DFT results

| Formula | Space group | Case | Theory | Remark | Volume [Å^3/atom] | observed |
|---|---|---|---|---|---|---|
| B1 calcium monosulfide | - | under an applied pressure of 1 GPa | PET-MAD-S 1.6 (machine-learned potential) | - | 22.9 | CaS (Fm-3m) at ambient pressure: volume = 23.03 Å³/atom (diffraction) |
| trigonal Ge₂InSbTe₅ | P3m1 | P3m1 atomic arrangement with 40% mixed pairs | r2SCAN+rVV10 | - | 29.4 | - |
| cubic caesium (Cs) | Im-3m | - | SevenNet-l3i5 (machine-learned potential) | doubtful: the result may have an error that comes from the set-up or the analysis | 108.3 | volume = 111.66 Å³/atom (78 K, diffraction) |
| orthorhombic As₃In₄P | Pmm2 | (001) plane strained biaxially by -1.2% | PBEsol | - | 27.2 | - |
| trigonal O₈SnTi₃ | P3m1 | - | SevenNet-l3i5 (machine-learned potential) | - | 25.9 | - |
| cubic Au₇Ta | Im-3m | - | PBE | - | 17.9 | - |
| FeNi3 | Pmmm | - | LDA | - | 10.2 | FeNi3 (Pm-3m): volume = 11.14 Å³/atom (diffraction) |
| MnFe2Ni | C2/m | - | MEAM (force field) | - | 11.8 | - |